Calculated properties

CuY2ScN (space group P4/mmm) by optB88-vdW (remark: doubtful: it includes the strain energy of another functional's geometry) => ΔEf -0.89 eV per atom
SrPbP (space group P4/nmm) by optB88-vdW => density of states within about 0.2 eV of the Fermi energy 0.282 states/eV per atom
TiNbRu2 (space group P4/mmm), +3.6% shear, axes [100] and [001] by PET-OMAD-S (machine-learned potential) => lowest optical phonon frequency at Γ (imaginary shown as negative) 122.5 1/cm
ordered In0.4Ga0.4Al0.2As (space group Imm2) by r²SCAN => lowest optical phonon frequency at Γ (imaginary shown as negative) 49.35 1/cm, orientation-averaged phonon thermal conductivity at room temperature 15.58 W/m-K, κl,avg (300 K, no isotope scattering) 15.66 W/m-K
TaNbC2 (space group I41/amd) by r²SCAN => density of states within about 0.2 eV of the Fermi energy 0.331 states/eV per atom
pyrite-type PbO2 (space group Pa-3) by r²SCAN => ΔEf -0.93 eV per atom [experiment: PbO2 (β, P42/mnm): formation enthalpy = -276.7 kJ/mol, or -0.9559 eV/atom (298 K)]
ordered Sn0.5Si2.5N4 (space group Pm) by r²SCAN => calculated E_gap 3.54 eV
Cs3AuC4N4 (space group R3c) by GGA-PBEsol (remark: doubtful) => hole effective mass (harmonic mean over directions) 4.875 m₀
Ti2TaWN4 (space group I4/mmm) by GGA-PBEsol => lowest optical phonon frequency at Γ (imaginary shown as negative) -187.1 1/cm
CaZnAgSi2 (space group I-4m2) by MS2 (remark: doubtful: it includes the strain energy of another functional's geometry) => ΔEf -0.22 eV per atom
alpha-Al4SiC4, +1% [1-100] uniaxial strain by HSE => calculated E_gap 1.85 eV [experiment: unstrained Al4SiC4 (hexagonal wurtzite-type Al4SiC4, P63mc): band gap = 2.5 eV (phase modulated spectroscopic ellipsometry)]
V (space group Im-3m), -0.75% uniaxial strain along [111] by r²SCAN+rVV10 (remark: doubtful: the average over energy may be far from the value at the Fermi level itself, and can even change the other way) => density of states within about 0.2 eV of the Fermi energy 1.671 states/eV per atom
ordered ZnGa1.5Al0.5O4 (space group R-3m), -3% biaxial strain parallel to (0001) by r²SCAN+D4 => mean clamped-ion dielectric constant 3.638, direction-averaged n(0) 1.907, Δn (ne − no) 0.016
ordered ZnS0.4Se0.2Te0.4 (space group Cm), +1% biaxial strain parallel to (001) by HSE => lowest optical phonon frequency at Γ (imaginary shown as negative) 53.72 1/cm
Ti5In (space group P4/mmm) by HSE (remark: doubtful: it includes the strain energy of another functional's geometry) => ΔEf -0.02 eV per atom
CaMnCr4Se8 (space group F-43m), uniaxial strain ∥ [111]: +1%, transverse dimensions constant by GGA-PBEsol => magnetic moment 1.21 μB per atom
ordered Ga0.5Al0.5N (space group R3m), +3.6% biaxial strain parallel to (0001) by HSE => calculated E_gap 3.40 eV
Ga2TeS (space group P63mc), +2.4% biaxial strain in the (0001) plane by MACE-MPA-0+D3(BJ) (machine-learned potential) => lowest optical phonon frequency at Γ (imaginary shown as negative) 21.87 1/cm
Hg3ZnSeTe3 (space group Pm) by LDA => mean atomic volume 29.8 Å^3/atom
TaTe (space group P-6m2) by HSE => calculated E_gap 0.00 eV
RbSnInBr4Cl2 (space group C2) by vdW-DF-cx => mean atomic volume 36.1 Å^3/atom
Cd2MgS2Te (space group Imm2) by HSE => mean atomic volume 27.7 Å^3/atom
Sn2Sb2Te2Se3 (space group Cm) by MACE-MPA-0 (machine-learned potential) => ΔEf -0.25 eV per atom
Ca2PtAu3 (space group R-3m), fixed Ca2PtNi3 cell by HSE => density of states within about 0.2 eV of the Fermi energy 0.390 states/eV per atom